Calculated properties

When P2RaSn2 in Pnma is calculated with DFT (r2SCAN), the ρ_calc is 6.01 g/cm3, the formation energy with respect to competing phases is 96 meV/atom, the crystal binding energy relative to isolated atoms is 3.41 eV atom⁻¹ and the density of states at the Fermi level is 0.06 per eV per atom. We ran DFT (r2SCAN) on LiPdCd2 in Fm-3m and found that its ρ_calc is 8.24 g/cm3, its formation energy with respect to competing phases is -36 meV/atom, its crystal binding energy relative to isolated atoms is 2.37 eV atom⁻¹ and its density of states at the Fermi level is 0.32 per eV per atom. When As3KMg4 in R-3m (gap: HSE06, wavelength: 589, thickness: 500) is calculated with PBE with independent particles and HSE06's gap, where absorption reaches 1 per μm, the threshold energy hν for an absorption coefficient of 1 per micron is 1.51 eV. We ran DFT (r2SCAN) on DyNaO6Ti2 in R3 and found that its ion-clamped dielectric constant is 5.21, its frequency of the lowest Γ-point optical mode is 143 cm⁻¹, its wavenumber of the highest vibrational mode at the Brillouin zone center with TO–LO splitting is 826 cm⁻¹ and its mean wavenumber of the polar vibrational modes is 202 cm⁻¹. When AsBeNi in F-43m is calculated with DFT (r2SCAN), the ρ_calc is 6.28 g/cm3, the crystal binding energy relative to isolated atoms is 4.04 eV atom⁻¹ and the density of states at the Fermi level is 0.352 per eV per atom. When perovskite CeO3Sr is calculated with hybrid DFT (HSE06), the calculated energy gap is 4.22 eV. We ran BSE on r2SCAN on ZnCN2 in I-4m2 (element: N) and found that its E_CBM − E_peak for the first N K-edge XANES peak (BSE) is 1.8 eV and its linear dichroism in N K-edge XAS is 5.141 Mb. We ran r2SCAN+rVV10 on BaMo2As2 in Amm2 and found that its V/N is 25.7 A^3/atom. We ran DFT (r2SCAN) on BaOs2P2 in I4/mmm and found that its total magnetic moment per atom is 0.00 μ_B/atom. When Hg3K2Se4 in Ibam is calculated with r2SCAN+rVV10, the V/N is 29.0 A^3/atom. In experiments on Li2O2 (P63/mmc), the volume is 8.47 Å³/atom (diffraction). We ran DFT (r2SCAN) on Li2O2 in P-6m2 and found that its V/N is 8.2 A^3/atom. We ran isotropic Eliashberg theory in PBEsol on AlIr2Mg in Fm-3m and found that its T_c (isotropic Migdal–Eliashberg) is 0.0 K. We ran PBEsol, from the optical spectrum on GaLiMg in P-62m (wavelength: 350, thickness: 10) and found that its Drude plasma frequency is 4.94 eV. When CsLuO2 in P63mc is calculated with DFT (r2SCAN), the calculated minimum direct band gap is 3.36 eV. When Be3Os4Pt in P4/mmm is calculated with time-dependent LDA, the main peak position of the TDDFT energy-loss function is 28.8 eV. When Al2As5CuGe2 in C2 is calculated with HSE06 with spin-orbit coupling, the offset of the lowest direct bandgap above the fundamental bandgap (HSE06 hybrid functional with spin–orbit interaction) is 0.06 eV and the E_g(HSE06) − E_g(HSE06+SOC) is 0.06 eV.